Simulation summary

[HSE06@PBE] Hg1 P4 (space group #14), (0 1 0) surface, 10.4 Å thick layer: valence band maximum below the vacuum level = 5.2 eV
[HSE06@PBE] zinc telluride (ZnTe) (space group #216), (1 1 0) surface, 13.1 Å thick layer: valence band maximum below the vacuum level = 5.6 eV [lab value: ionisation energy = 5.76 eV ((110) face)]
[rVV10] CdSe, (10-10) film, about 8 Å thick, with Te for the outermost Se: valence band maximum below the vacuum level = 5.2 eV
[rev-vdW-DF2] trirutile zinc antimonate, (1 0 0) surface, 7.0 Å thick layer: valence band maximum below the vacuum level = 8.4 eV
[LDA] SnGeS4 (space group P2/m), sheet, 1 layer: valence band maximum below the vacuum level = 6.5 eV
[GGA-PBE] Ge1 N4 Si2 (space group #11), (0 0 1) surface, 13.6 Å thick layer: valence band maximum below the vacuum level = 5.9 eV
[GGA-PBEsol] ordered Hf0.5Zr0.5Se2 (space group #11), (0 1 0) surface, 5.9 Å thick layer: valence band maximum below the vacuum level = 4.9 eV
[GGA-PBE] Ge1 O4 Ti1 (space group #65), (0 1 0) surface, 6.5 Å thick layer: valence band maximum below the vacuum level = 7.8 eV
[GGA-PBE] hexagonal LaCl3 (space group P63/m), (0001) surface, 4.3 Å film: valence band maximum below the vacuum level = 8.3 eV
[GGA-PBE] silicon dioxide (SiO2) (space group #9), (0 1 0) surface, 13.2 Å thick layer: valence band maximum below the vacuum level = 6.5 eV [lab value: SiO2 (amorphous): ionisation energy = 9.4 eV]
[PBE0@PBE] Bi1 Sb3 Se2 Te4, neutral selenium vacancy (V_Se) (next to 2 Bi and 4 Sb) in a sheet, 20-atom supercell: valence band maximum below the vacuum level = 4.7 eV
[r2SCAN+D3(BJ)] SbBr3 (space group R-3), sheet, 3 layers: valence band maximum below the vacuum level = 6.9 eV